Computed values

Compound  Symmetry  Case  Method  Result  measured
orthorhombic GdEuReC2  #62  -  PBE+U  ΔH_f -0.1 eV atom⁻¹  -
monoclinic ordered In0.5Al0.5Sb  #8  -1.5% (010) biaxial strain  optB88-vdW  directional harmonic mean hole mass ⟨1/m_h*⟩⁻¹ 0.133 m0  -
trigonal CdGa2SnO6  #164  +2% (0001) biaxial strain  PBE+D3(BJ)  lattice parameter a 3.318 Å; lattice constant c 12.88 Å; mass per unit volume 6.309 g/cc; mean nearest-neighbor separation 1.985 Å; d_min(Cd–first shell) 2.295 Å; maximum distance from Cd to its first-shell neighbors 2.295 Å  -
monoclinic PdPtGeSi  #6  -  DFT-PBEsol  DOS within ~0.4 eV of E_F 0.264 states/eV per atom  -
cubic PbTiO3  #221  -  optB88-vdW  mean atomic volume 13 A^3/atom  PbTiO3 (P4mm): volume 12.67 Å³/atom (158 K, diffraction)
monoclinic YSc2N3  #12  +1.5% (001) biaxial strain  MACE-MPA-0+D3(BJ) (machine-learned potential)  frequency of the lowest Γ-point optical mode (negative values denote imaginary frequencies) 165.5 cm⁻¹  -
tetragonal BaFe2As2  #139  -  RPBE  mean atomic volume 22 A^3/atom  volume 20.43 Å³/atom (293 K, diffraction)
cubic ordered Sc0.25Al0.75N  #221  -  DFT-PBEsol  calculated band-gap energy 2.0 eV  -
SiO2  P6222  +0.8% biaxial strain in the (10-10) plane  MACE-MPA-0 (machine-learned potential)  strain energy per atom 1.202 meV/atom; average in-plane stress (tensile positive) 1.717 GPa  -
monoclinic In2GeSiO7  #8  uniaxial [100] strain of -3%, laterally clamped  DFT-PBEsol  mean nearest-neighbor separation 1.757 Å; d_min(In–first shell) 2.069 Å; maximum distance from In to its first-shell neighbors 2.260 Å  -
Ga2AlAs3  Imm2  +0.8% uniaxial strain along [010]  HSE06@PBE  calculated minimum direct band gap 1.317 eV  -
SnGe2Si2  Cm  +0.5% biaxial strain in the (001) plane  HSE06@PBE  calculated band-gap energy 0.8 eV  -
rhombohedral WSTe  #160  -  PBE0@PBE  calculated minimum direct band gap 2.634 eV  -
Ta2W2Ge3Si5  Pm  +1.2% uniaxial strain along [001]  PET-OMAD-S (machine-learned potential)  mean atomic volume 15 A^3/atom  -
trigonal ZrSiC2  #156  with the lattice vectors of TaSiC2  DFT-PBEsol  mean nearest-neighbor separation 1.940 Å; mean bond length between the Zr site and its 4 nearest neighbours 2.088 Å  -
FeCoO4  -  sheet, +2% biaxial strain in its plane  RPBE  net magnetization 0.5 μB per atom  -